Hf3S5Se, 2D sheet by PBE -> theoretical minimum direct energy gap 1.224 eV
ZrHfO4 [P21/c], -1.5% uniaxial strain along [001] by MACE-MPA-0+D3(BJ) (machine-learned potential) -> atomic volume 12.8 Å3/atom
PbSnI4, sheet by PBE -> nearest-neighbor distance averaged over all atoms 3.233 Å, out-of-plane distance between the outermost atoms 3.729 Å, lattice parameter along the a axis 4.619 Å, unit-cell parameter b 8.001 Å, average I-site bond length (3 nearest neighbors) 3.248 Å
rhombohedral TaNb4P5 [R-3m] by r2SCAN (remark: doubtful: it includes the strain energy of another functional's geometry) -> formation enthalpy -0.66 eV atom⁻¹
rhombohedral Cd2STe [R3m] by Stillinger-Weber (force field) -> atomic volume 29.1 Å3/atom
trigonal In2GaP3 [P3m1] by PBEsol -> formation enthalpy -0.25 eV atom⁻¹
trigonal Nb4BPS2 [P-3m1] by PBE -> formation enthalpy -0.83 eV atom⁻¹
tetragonal Si2CGe [I-42d], under biaxial strain of +2% in the (001) plane by LDA -> frequency of the lowest Γ-point optical mode (negative values denote imaginary frequencies) 155.4 cm^-1
tetragonal InGaAl2N4 [I-4], under 10 GPa pressure by HSE06@PBE -> theoretical minimum direct energy gap 3.653 eV
hexagonal AlBNP [P-6m2], uniaxial [11-20] strain of +2% by PET-OMat-S+D3(BJ) (machine-learned potential) -> atomic volume 14.2 Å3/atom
hexagonal Ag3I2Br [P-6m2] by PBEsol -> m_h* (harmonic average over directions) 0.687 m_0
tetragonal NaZnAs [P4/nmm] by r2SCAN (remark: without LO-TO splitting) -> highest-frequency Γ mode without LO–TO splitting 228 cm^-1
cubic Ag2SnBr6 [Fm-3m], in the unit cell of K2SnBr6 by HSE06@PBE -> theoretical VBM–CBM gap 2.13 eV
Li2CrMnO4 [C2/c] by PBE+U -> atomic volume 9.3 Å3/atom
RbAgO [P4/nmm] by PBE+D3(BJ) (remark: doubtful: it includes the strain energy of another functional's geometry) -> formation enthalpy -0.26 eV atom⁻¹
LuTaO4 [P-4m2] by PBE -> theoretical minimum direct energy gap 2.791 eV
wurtzite InP [P63mc] by PBE -> bulk modulus 59 GPa; vs measured: InP (zincblende, F-43m): bulk modulus 72.3 GPa (300 K, derived from measured elastic stiffnesses)
NbSi2CGe2 [P3m1] by PW91 -> N(E) within ~0.2 eV of E_F 0.396 states/eV per atom
rhombohedral BaSrHf2O6 [R3m] by rSCAN (remark: doubtful) -> atomic volume 14.1 Å3/atom
orthorhombic SbAlPAs [Pmm2] by PET-OMAD-S (machine-learned potential) -> bulk modulus 52 GPa
trigonal In4P3As [P3m1] by r2SCAN+rVV10 (remark: doubtful: it includes the strain energy of another functional's geometry) -> formation enthalpy -0.34 eV atom⁻¹
orthorhombic LaTaN2O [Fmmm], ε = +2% along [010], all other strain components zero by r2SCAN (remark: doubtful) -> conduction-band effective mass 0.38 m_0
trigonal Ti3Nb5C4 [P3m1] by PET-OMat-S (machine-learned potential) -> formation enthalpy -0.49 eV atom⁻¹
CsCl-type RbBr [Pm-3m] by SevenNet-l3i5+D3(BJ) (machine-learned potential) (remark: without LO-TO splitting) -> highest-frequency Γ mode without LO–TO splitting 75 cm^-1; vs measured: RbBr (Fm-3m): highest zone-centre phonon 88 cm⁻¹ (film, far-infrared transmission)
HfPtSe4 [C2/m], -2% biaxial strain in the (100) plane by r2SCAN+rVV10 -> lattice parameter along the a axis 13.53 Å, unit-cell parameter b 3.653 Å, c-axis length 6.085 Å, D_calc 8.184 g/cm^3, nearest-neighbor distance averaged over all atoms 2.559 Å, shortest Se–X distance (X in the first shell) 2.534 Å
monoclinic Hf2Zr2AuCu [C2/m], under biaxial strain of -1.5% in the (010) plane by LDA -> N(E) within ~0.2 eV of E_F 0.555 states/eV per atom
rhombohedral CdScInO4 [R3m] by r2SCAN -> m_h* (harmonic average over directions) 2.298 m_0
PbSnSeTe [R3m], at 1 GPa by PET-OMAD-S (machine-learned potential) (remark: without LO-TO splitting) -> highest-frequency Γ mode without LO–TO splitting 125 cm^-1
SnWO5 [Pm], -0.5% biaxial strain in the (001) plane by PBEsol -> E_strain 0.790 meV atom⁻¹, average in-plane stress (tensile positive) -1.448 GPa
trigonal AlB2P3 [P3m1], uniaxial [0001] strain of -1% by HSE06@PBE -> theoretical minimum direct energy gap 2.356 eV
trigonal CaSnMoO6 [P312] by PBE -> conduction-band effective mass 0.80 m_0
Mo6CoSe8 Chevrel phase by PBE -> formation enthalpy -0.39 eV atom⁻¹